Calculated properties

## LaPt5 (P6/mmm)
PBEsol results
cell volume per atom: 18 A^3/atom
experiment: volume 18.42 Å³/atom (diffraction)

## orthorhombic Ga-Ta compound GaTa (Cmmm)
PBEsol results
cell volume per atom: 16 A^3/atom

## tetragonal barium calcium titanium oxide (BaCaTi2O6) (P4/mmm), P4/mmm chemical order, 33% hetero-pairs
PET-OMAD-S (machine-learned potential) results
cell volume per atom: 12 A^3/atom

## orthorhombic Sn2S3Se (Ima2), under biaxial strain of +0.5% in the (001) plane
PET-OMat-S (machine-learned potential) results
cell volume per atom: 25 A^3/atom

## sulvanite-type copper tantalum selenide
LDA results
cell volume per atom: 21 A^3/atom

## rhombohedral KNbO3 (R3m), +2% uniaxial strain along [11-20]
CHGNet 0.3.0 (machine-learned potential) results
cell volume per atom: 14 A^3/atom
experiment: unstrained KNbO3 (P4mm): volume 12.98 Å³/atom (diffraction)

## orthorhombic calcium carbonate (Pnma)
PBEsol results
cell volume per atom: 12 A^3/atom
experiment: volume 12.53 Å³/atom (diffraction)

## As2Sb2Se3Te3 (Cm)
SevenNet-0+D3(BJ) (machine-learned potential) results
cell volume per atom: 27 A^3/atom